Calculated properties

Crystal  Symmetry  Case  lab value  Functional  Remark  Volume per atom [Å3/atom]
pyrochlore La2Sn2O7  -  -  -  DFT-HSE06  -  13.9
cubic C4H12Br4FeAs  F-43m, No. 216  -  -  SevenNet-l3i5+D3(BJ) (machine-learned potential)  -  14.3
orthorhombic WCuAl  Imma, No. 74  -  -  DFT-PBEsol  -  13.2
Ga2B2N3P  R3m  -  -  r2SCAN+rVV10  -  10.2
rhombohedral In5Al3N4As4  R3m, No. 160  -  -  PET-OMAD-S (machine-learned potential)  -  19.3
orthorhombic Pd7LiCu4  Pmm2, No. 25  -  -  DFT-PBEsol  -  13.4
trigonal PtNiCu2Al6  P3m1, No. 156  -  -  PET-OMat-S (machine-learned potential)  -  15.0
orthorhombic Fe3Pd3Mn2  Pmmm, No. 47  -  -  DFT-PBEsol  not the ground state  13.3
beta-U3O8  -  -  volume 15.27 Å³/atom (diffraction)  DFT-r2SCAN  -  15.4
Lu2ZnNi2  Immm  -4.5% uniaxial strain along [100]  -  DFT-PBEsol  -  16.6
tetragonal HfSc2Zn3  P4/mmm, No. 123  -  -  DFT (LDA)  -  16.8
InTiPt6  P4/mmm  -  -  DFT-r2SCAN  -  15.7
tetragonal Sn3SeTe2  I4/mmm, No. 139  -  -  SevenNet-0 (machine-learned potential)  -  31.3
tetragonal Sc2FeGa4Ge2  I4/mmm, No. 139  -  -  MACE-MPA-0 (machine-learned potential)  -  17.5
In6BAs7  R3m  -  -  PET-MAD-S 1.6 (machine-learned potential)  -  26.4
tetragonal Ag5Au3  P4/mmm, No. 123  -  -  SOGGA11  -  18.0